Compound, Symmetry, System, Theory, Calculated energy band gap [eV], experiment
antifluorite Mg2Pb, -, fixed Mg2Sn cell, DFT (r2SCAN), 0.25, -
O6PbSrTi2, "P-6m2, #187", -, hybrid DFT (HSE06), 3.06, Pb0.5Sr0.5TiO3 (alloy): optical gap = 3.55 eV (film)
Cd2O8SSe, "Amm2, #38", (001) plane strained biaxially by -0.8%, HSE06@PBE, 3.90, -
AlGa2P3, "Cmc21, #36", "Cmc21 ordering, 56% unlike pairs", HSE06@PBE, 2.31, -
Ag, "R-3m, #166", at 2 GPa, DFT-PBEsol, 0.00, "Ag (phase not stated) at ambient pressure: band gap = 0 eV (a metal, no gap)"
InS4Sb, "Cmmm, #65", -, optB88-vdW, 0.00, -
O9Pb3Ti2Zr, "P4mm, #99", (100) plane strained biaxially by +1.2%, DFT (LDA), 1.80, -
AgAu2Pt, "P-6m2, #187", -, DFT (r2SCAN), 0.00, -
Al6As5P, "Pm, #6", (001) plane strained biaxially by -4.5%, HSE06@PBE, 1.50, -
GeHfTe4, "Cmc21, #36", -, rev-vdW-DF2, 0.42, band gap = 0.6 eV (UV-vis-NIR absorption)
NbS4W, "Cm, #8", +2.4% [001] uniaxial strain, GFN1-xTB (tight binding), 0.00, -
GeSe, -, nanosheet, GLLB-SC, 1.91, -
Zr3Sc, Pm-3m, -, DFT (LDA), 0.00, -
CsORb, "F-43m, #216", -, HSE06@PBE, 3.08, -
BaO4Sn3, -, "nanosheet, fixed PbSn3O4 cell", BLYP+SOC, 1.68, -
CdO4Pb3, "P4mm, #99", fixed CdSn3O4 cell, PBE+D3(BJ), 0.93, -
CrNbO4, "Cmmm, #65", +2.25% [010] uniaxial strain, revPBE, 0.00, "unstrained CrNbO4 (alloy, P42/mnm): band gap = 2.39 eV (UV-vis diffuse reflectance)"
wurtzite AlSb, -, "[1-100], [0001] shear strain component = +1.5%", WC, 0.91, "unstrained AlSb (phase not stated): band gap = 1.6 eV (indirect, conduction minimum near X)"
ordered Sn0.5Si0.5O2, "Cmmm, #65", "[100], [001] shear strain component = +1.8%", HSE06@PBE, 3.66, -
As5B6N, "P31m, #157", -, HSE06@PBE, 1.62, -
HgPS2Se, -, nanosheet, DFT-PBE, 1.78, -
GaP2Sb, "P-4m2, #115", -, PBEsol+D3(BJ), 0.00, -
ordered W0.75Mo0.25S2, "P-6m2, #187", (0001) plane strained biaxially by -4.5%, GFN1-xTB (tight binding), 1.16, "W0.75Mo0.25S2 (alloy, P63/mmc): optical gap = 1.9 eV (1 layer, reflectance contrast at room temperature)"
Al2AsIn6N7, "Cm, #8", "[001], [010] shear strain component = +1.12%", PBE+D4, 0.00, -